DFT results

Formula & Symmetry & System & expt. & Functional & Remark & Result \\
\hline
Al$_2$CoRu & P4/mmm, no. 123 & - & - & DFT-r2SCAN & - & density ρ 7.16 g/cm^3; E$_{compound}$ − E$_{competing}$ phases 10 meV/atom; cohesion energy 5.18 eV per atom; total DOS at the Fermi energy 0.37 per eV per atom \\
Ca$_6$OSi$_2$ & P2$_1$/c, no. 14 & point defect Cl$_\text{i}$ & - & a hydrogen-like model (on r2SCAN's band mass) & a hydrogen-like estimate & donor ionization energy ΔE$_D$ from the conduction band edge 0.01 eV; depth of the deepest CTL from the closest band edge 0.01 eV \\
BrNdRh & R$\bar{3}$m, no. 166 & - & - & rev-vdW-DF2 & - & density ρ 6.55 g/cm^3; E$_{compound}$ − E$_{competing}$ phases 27 meV/atom; total DOS at the Fermi energy 0.15 per eV per atom \\
Cd$_2$Hg & I4/mmm, no. 139 & - & - & r2SCAN+rVV10, for its lowest face & - & γ$_s$ 0.52 J m⁻²; WF 3.99 eV \\
La$_2$MoN$_3$ & C2/m, no. 12 & - & - & DFT-r2SCAN & - & calculated E$_g$ 0.00 eV \\
AsSSi & P$\bar{1}$, no. 2 & - & - & r2SCAN+rVV10 & - & heat of formation -0.36 eV per atom \\
Pt$_3$Sb$_4$Zr$_3$ & I$\bar{4}$3d, no. 220 & point defect Sn$_\text{Sb}$ & - & the study of a defect (r2SCAN, against HSE06's band edges) & - & energy of formation of the defect with the Fermi energy at the gap centre, in the growth limit that favours it 0.72 eV \\
AgCuCdGeSe4 & I-4 & (001) surface & - & r2SCAN+rVV10 & - & surface energy per unit area 0.56 J m⁻² \\
Ge$_2$Ir$_2$Sr & I4/mmm, no. 139 & (1 0 3) surface & - & DFT (LDA) & - & WF 4.23 eV \\
Ca3FeRhO6 & R-3c & - & - & DFT-r2SCAN & - & heat of formation -2.38 eV per atom \\
Ac$_3$Ca & P6$_3$/mmc, no. 194 & - & - & DFT-PBEsol & - & density ρ 7.16 g/cm^3; E$_{compound}$ − E$_{competing}$ phases 49 meV/atom; total DOS at the Fermi energy 1.44 per eV per atom \\
PtScSn & P$\bar{6}$2c, no. 190 & - & volume 19.13 Å³/atom (diffraction) & r2SCAN+rVV10 & - & V/N 19.2 Å³ per atom \\
CuNi$_4$Tb & P$\bar{6}$m2, no. 187 & - & - & DFT-r2SCAN & - & density ρ 9.42 g/cm^3; E$_{compound}$ − E$_{competing}$ phases 2 meV/atom; total DOS at the Fermi energy 0.80 per eV per atom \\
Hg4CdGa2Te8 & I-4m2 & - & - & r2SCAN+rVV10 & - & bulk elastic modulus 37 GPa \\
tetragonal strontium nickel molybdate & - & - & - & DFT-r2SCAN & - & net magnetic moment μ 0.00 Bohr magnetons per atom \\
Ge$_2$Te$_3$ & R$\bar{3}$m, no. 166 & (01$\bar{1}$8) surface & - & r2SCAN+rVV10 & - & WF 4.95 eV \\
CuPt$_2$Te$_6$ & P$\bar{3}$1m, no. 162 & - & - & r2SCAN+D4 & - & bulk elastic modulus 59 GPa \\
LaPt$_2$Zn$_9$ & I4$_1$/amd, no. 141 & (2 1 0) surface & - & the study of adsorption in HSE06+D4 (starting from r2SCAN's structures) & - & E$_{ads}$ of OH (HSE06+D4) -1.18 eV; energy change on chlorine adsorption using the HSE06 hybrid functional with Grimme's D4 dispersion -1.98 eV; ΔΔE_ads(Cl − OH) with the D4-corrected HSE06 hybrid functional -0.81 eV \\
Mg$_4$Si$_4$Sr$_3$ & Immm, no. 71 & - & - & DFT-r2SCAN & - & V/N 23.8 Å³ per atom \\
BeCdSe$_2$ & P$\bar{4}$m2, no. 115 & - & - & r2SCAN+rVV10 & - & minimum eigenvalue of the hole effective-mass tensor 0.58 m_0; maximum eigenvalue of the hole effective-mass tensor 0.73 m_0; magnitude of the exchange splitting of the valence band edge 0.00 eV; splitting between the top two valence bands at the VBM 0.00 eV \\
HfCo3Si2 & C2/m & (100) surface & - & DFT-r2SCAN & on the second side of (100), next to Co and Hf & r²SCAN co-adsorption energy of adjacent H$_2$O fragments -2.78 eV \\
Mo2TeSe3 & P3m1 & - & - & r2SCAN+D4 & - & heat of formation -0.63 eV per atom \\
As$_4$In$_2$MgSn & I$\bar{4}$2m, no. 121 & point defect Ti$_\text{Mg}$ & - & the study of a defect (r2SCAN+rVV10, against HSE06's band edges) & - & energy of formation of the defect with the Fermi energy at the gap centre, in the growth limit that favours it 1.31 eV \\
6H-perovskite Ba$_3$MgO$_9$Sb$_2$ & - & - & - & DFT-r2SCAN & - & ε$_{elec}$ from r2SCAN 3.69 \\
La7ScTa8O8N16 & P1 & (2-10) surface & - & DFT-r2SCAN & - & surface energy per unit area 1.46 J m⁻² \\
Si$_{23}$Sn & Pm$\bar{3}$n, no. 223 & (1 1 1) surface & - & DFT-r2SCAN & - & surface energy per unit area 0.95 J m⁻² \\
full-Heusler AlCo$_2$Mn & - & - & AlCo2Mn (alloy, Pm-3m): formation enthalpy -110.4 kJ/mol (298 K, high-temperature direct synthesis calorimetry) & DFT-r2SCAN & - & heat of formation -0.36 eV per atom \\
Hf4NiIr & I422 & (332) surface & - & DFT-r2SCAN & - & surface energy per unit area 2.04 J m⁻² \\
ordered BeSiSb$_{0.0625}$As$_{0.9375}$P & P1, no. 1 & - & - & r2SCANh & - & calculated E$_g$ 1.75 eV \\
Na3CuO2 & Ibam & - & - & DFT-r2SCAN & - & heat of formation -1.23 eV per atom \\
ordered Mg$_{0.25}$Cd$_{0.5}$Zn$_{0.25}$Se & I$\bar{4}$, no. 82 & - & - & DFT-HSE06 & - & calculated minimum direct band gap 2.16 eV; density ρ 4.89 g/cm^3; E$_{compound}$ − E$_{competing}$ phases 7 meV/atom \\
Li$_7$Nb$_{12}$O$_{24}$ & P$\bar{1}$, no. 2 & (0 0 1) surface & - & RPBE & - & DFT (RPBE) adsorption energy for H* 0.189 eV \\